Relaxed structures from a DFT study of interstitial Ni in InAs (F-43m)

They can include metastable forms and reference structures, such as a clean host or a free molecule. Learned potentials proposed many of the starting structures, and made any amorphous part.

A periodic cell (As27In27Ni, charge +4), relaxed in DD-RSH-CAM with forces of up to 0.17 eV/Å left:
55
Lattice="9.1235 0 -9.1235 0 9.1235 -9.1235 9.1235 9.1235 0" pbc="T T T"
In 9.106 9.14 -18.196
As 13.721 13.622 -16.758
As 10.699 10.609 -16.727
As 16.751 16.656 -16.727
In 6.157 9.142 -15.254
In 9.132 12.131 -15.244
As 10.677 7.566 -13.677
As 7.637 10.616 -13.672
As 13.733 10.591 -13.711
As 16.784 13.619 -13.706
As 13.701 16.63 -13.688
As 10.708 13.695 -13.631
In 6.241 6.051 -12.164
In 9.159 9.103 -12.172
In 12.186 12.03 -12.177
In 6.088 12.144 -12.178
Ni 12.24 15.236 -12.163
As 10.677 4.533 -10.653
As 16.754 10.608 -10.673
As 13.653 13.681 -10.704
As 7.641 7.595 -10.627
As 13.704 7.569 -10.65
As 4.597 10.605 -10.64
As 10.645 10.597 -10.629
As 7.592 13.621 -10.632
As 10.668 16.625 -10.643
In 3.062 12.148 -9.154
In 6.15 3.002 -9.1
In 9.164 6.072 -9.146
In 6.116 9.13 -9.116
In 12.19 9.107 -9.139
In 9.147 12.165 -9.125
In 3.08 6.051 -8.984
As 7.634 4.562 -7.61
As 4.617 7.591 -7.585
As 10.643 7.596 -7.626
As 7.633 10.623 -7.608
As 13.692 10.613 -7.614
As 10.655 13.62 -7.571
In 12.177 6.057 -6.215
In 3.08 3.021 -6.063
In 0.046 6.073 -6.065
In 6.098 6.058 -6.071
In 3.064 9.096 -6.07
In 9.139 9.128 -6.09
In 6.112 12.157 -6.092
As 4.584 4.527 -4.559
As 7.607 7.591 -4.589
As 10.662 10.606 -4.575
In 3.056 0.046 -3.034
In 0.055 3.027 -3.037
In 3.074 6.069 -3.044
In 9.012 6.059 -3.046
In 6.095 9.1 -3.038
In 6.088 6.072 -0.017

A periodic cell (As27In27Ni, charge +3, net moment 1 μB), relaxed in DD-RSH-CAM:
55
Lattice="9.1235 0 -9.1235 0 9.1235 -9.1235 9.1235 9.1235 0" pbc="T T T"
In 9.135 9.135 -18.234
As 10.606 10.722 -16.764
As 13.644 13.72 -16.773
As 16.649 16.764 -16.775
In 9.116 6.179 -15.296
In 12.075 9.132 -15.295
As 10.608 7.627 -13.701
As 7.575 10.658 -13.693
As 13.661 10.682 -13.711
As 10.599 13.722 -13.729
As 16.684 13.682 -13.697
As 13.652 16.755 -13.72
In 6.07 6.22 -12.177
In 9.093 9.161 -12.18
In 12.022 12.2 -12.181
Ni 15.166 12.194 -12.202
As 10.642 4.603 -10.65
As 13.635 7.596 -10.664
As 4.553 10.658 -10.673
As 16.678 10.683 -10.692
As 7.576 13.682 -10.673
As 13.671 13.685 -10.688
As 10.595 16.764 -10.72
As 7.614 7.629 -10.633
As 10.613 10.632 -10.642
In 6.067 9.161 -9.156
In 9.094 12.183 -9.156
In 9.124 6.117 -9.123
In 2.952 6.18 -9.129
In 12.147 9.137 -9.135
In 6.044 3.083 -9.025
As 7.596 4.604 -7.605
As 4.547 7.628 -7.638
As 10.638 7.615 -7.611
As 7.607 10.631 -7.637
As 13.637 10.646 -7.605
As 10.606 13.7 -7.641
In 6.069 12.197 -6.226
In 6.056 0.05 -6.086
In 9.07 3.071 -6.08
In 6.031 6.105 -6.107
In 12.153 6.107 -6.097
In 9.113 9.136 -6.103
In 12.135 12.213 -6.111
As 4.532 4.572 -4.591
As 7.583 7.597 -4.614
As 10.642 10.644 -4.611
In 3.038 0.049 -3.069
In 0.1 3.081 -3.079
In 6.052 3.074 -3.072
In 3.016 6.105 -3.092
In 9.07 6.093 -3.065
In 6.052 9.039 -3.072
In 3.044 3.07 -0.053
In 6.06 6.092 -0.055

A periodic cell (As27In27Ni, charge +2, net moment 2 μB), relaxed in DD-RSH-CAM:
55
Lattice="9.1235 0 -9.1235 0 9.1235 -9.1235 9.1235 9.1235 0" pbc="T T T"
As 10.614 10.73 -16.778
As 13.653 13.736 -16.785
As 16.659 16.776 -16.787
As 10.621 7.64 -13.708
As 7.588 10.673 -13.705
As 13.672 10.697 -13.723
As 10.609 13.738 -13.744
As 16.695 13.702 -13.706
As 13.661 16.774 -13.733
In 6.083 6.237 -12.187
In 9.106 9.168 -12.19
In 12.033 12.209 -12.194
Ni 15.171 12.209 -12.219
As 10.652 4.619 -10.658
As 13.645 7.612 -10.675
As 10.626 10.649 -10.653
As 4.564 10.672 -10.683
As 16.68 10.704 -10.712
As 7.588 13.696 -10.684
As 13.684 13.705 -10.699
As 10.605 16.776 -10.732
As 7.629 7.647 -10.641
In 6.079 9.168 -9.165
In 9.105 12.189 -9.168
In 9.137 6.123 -9.132
In 2.963 6.188 -9.138
In 12.16 9.145 -9.146
In 6.056 3.093 -9.036
As 10.617 13.712 -7.651
As 7.609 4.62 -7.616
As 4.562 7.642 -7.648
As 10.648 7.638 -7.622
As 7.619 10.648 -7.647
As 13.649 10.665 -7.617
In 0.005 6.188 -6.181
In 2.962 9.133 -6.184
In 6.08 12.206 -6.238
In 6.069 0.058 -6.099
In 3.025 3.096 -6.118
In 9.082 3.071 -6.094
In 6.043 6.105 -6.115
In 12.162 6.115 -6.11
In 9.124 9.144 -6.111
As 4.546 4.585 -4.599
As 7.594 7.612 -4.626
As 10.652 10.663 -4.62
In 3.046 0.056 -3.077
In 0.11 3.091 -3.087
In 6.064 3.075 -3.082
In 3.03 6.105 -3.1
In 9.079 6.096 -3.077
In 6.061 9.04 -3.085
In 3.052 3.07 -0.063
In 6.071 6.095 -0.068
In 0.018 0.015 -0.002

A periodic cell (As27In27Ni, charge +2, net moment 2 μB), relaxed in HSE06:
55
Lattice="9.1235 0 -9.1235 0 9.1235 -9.1235 9.1235 9.1235 0" pbc="T T T"
As 10.613 10.7 -16.758
As 13.642 13.723 -16.771
As 16.669 16.756 -16.772
In 9.12 6.167 -15.273
In 12.102 9.143 -15.268
As 10.619 7.629 -13.696
As 7.574 10.667 -13.708
As 13.685 10.688 -13.689
As 10.602 13.725 -13.731
As 16.67 13.663 -13.682
As 13.647 16.758 -13.725
In 6.065 6.217 -12.183
In 9.086 9.158 -12.193
In 12.033 12.198 -12.185
Ni 15.16 12.202 -12.204
As 10.635 4.604 -10.652
As 13.643 7.611 -10.667
As 10.608 10.643 -10.657
As 4.54 10.666 -10.674
As 16.663 10.695 -10.706
As 7.571 13.699 -10.679
As 13.686 13.667 -10.701
As 10.601 16.755 -10.698
As 7.604 7.634 -10.643
In 6.055 9.158 -9.161
In 9.082 12.183 -9.167
In 9.12 0.025 -9.124
In 9.116 6.112 -9.132
In 2.975 6.168 -9.12
In 12.147 9.143 -9.149
In 6.053 3.079 -9.043
As 7.595 4.606 -7.612
As 4.553 7.631 -7.624
As 10.627 7.636 -7.624
As 7.594 10.642 -7.641
As 13.646 10.652 -7.616
As 10.61 13.682 -7.635
In 6.066 12.197 -6.218
In 6.059 0.038 -6.096
In 9.08 3.064 -6.094
In 6.046 6.096 -6.097
In 12.14 6.11 -6.112
In 9.103 9.142 -6.103
In 12.147 12.193 -6.099
As 4.536 4.579 -4.587
As 7.583 7.613 -4.605
As 10.632 10.651 -4.6
In 3.028 0.037 -3.064
In 0.078 3.076 -3.069
In 6.053 3.062 -3.071
In 3.024 6.096 -3.078
In 9.077 6.094 -3.069
In 6.057 9.055 -3.067
In 6.056 6.092 -0.05
In 3.03 3.063 -0.044

A periodic cell (As27In27Ni, charge +1, net moment 1 μB), relaxed in HSE06:
55
Lattice="9.1235 0 -9.1235 0 9.1235 -9.1235 9.1235 9.1235 0" pbc="T T T"
As 10.605 10.682 -16.766
As 13.647 13.711 -16.758
As 16.671 16.763 -16.771
In 12.105 9.133 -15.266
In 18.232 15.28 -15.27
As 10.616 7.627 -13.701
As 7.579 10.666 -13.705
As 13.675 10.656 -13.703
As 10.618 13.709 -13.722
As 16.699 13.706 -13.71
As 13.656 16.758 -13.716
In 12.139 6.095 -12.198
In 6.067 6.175 -12.179
In 9.098 9.156 -12.185
In 12.091 12.186 -12.188
Ni 15.132 12.253 -12.237
As 10.627 4.594 -10.656
As 13.642 7.602 -10.658
As 4.543 10.665 -10.669
As 10.62 10.654 -10.657
As 16.66 10.688 -10.715
As 7.577 13.698 -10.672
As 13.659 13.707 -10.67
As 10.598 16.765 -10.7
As 7.601 7.633 -10.648
In 6.064 9.156 -9.151
In 18.214 9.154 -9.152
In 9.096 12.185 -9.153
In 6.051 3.077 -9.094
In 9.115 6.111 -9.133
In 2.973 6.162 -9.133
In 12.147 9.144 -9.14
As 7.591 4.593 -7.622
As 4.549 7.628 -7.631
As 10.631 7.628 -7.618
As 7.593 10.655 -7.629
As 13.652 10.665 -7.62
As 10.613 13.707 -7.634
In 6.058 12.19 -6.163
In 9.09 3.062 -6.099
In 6.051 6.094 -6.106
In 12.147 6.107 -6.102
In 9.108 9.143 -6.102
In 15.179 9.162 -6.098
In 12.14 12.199 -6.107
As 4.537 4.58 -4.587
As 7.588 7.605 -4.604
As 10.627 10.665 -4.596
In 0.031 3.078 -3.07
In 6.057 3.063 -3.067
In 9.091 6.087 -3.07
In 6.049 9.059 -3.07
In 12.15 9.162 -3.069
In 3.025 3.061 -0.035
In 6.056 6.087 -0.034
